DFT results

Within CHGNet 0.3.0 (machine-learned potential), IGZO (space group R3m, no. 160) (+3% uniaxial strain along [0001]) is found to have an energy relative to the unstrained cell of 4.684 meV/atom and a uniaxial stress, positive in tension of 4.201 GPa. Na6CSe (space group R-3m) was studied in PBEsol, where its density equals 1.772 g/cm³, its mean distance to the nearest neighbour equals 2.649 Å, its lattice constant a equals 4.686 Å, its lattice constant c equals 33.84 Å and its mean distance from the Se site to its 8 nearest neighbours equals 3.218 Å. In the lab, K2Hg3Ge2S8 (C2) shows a band gap of 2.7 eV. K2Hg3Ge2S8 (space group C2) was studied in HSE06@PBE, where its theoretical band gap equals 2.37 eV. SnSiGe2 (space group R3m) (+1% biaxial strain in the (0001) plane) was studied in PBE, where its volume equals 26.2 Å³/atom.